First-principles data

SevenNet-0 (machine-learned potential) gives Hf3Ni2Si3 in Cmcm, No. 63 (ε_biax = -0.8% in the (010) plane) a volume of 15.2 Å³ per atom. Experiment gives unstrained Hf3Ni2Si3 (Cmcm) a volume of 15.35 Å³/atom (diffraction).
DFT (PBEsol) gives ZrNb4CrN6 in P3m1, No. 156 an electronic density of states near the Fermi level (within about 0.4 eV) of 0.427 states/eV per atom, a spin polarisation in the vicinity of the Fermi level of -1.75 % and a maximum spin magnetic moment on a single atom of 2.116 Bohr magnetons.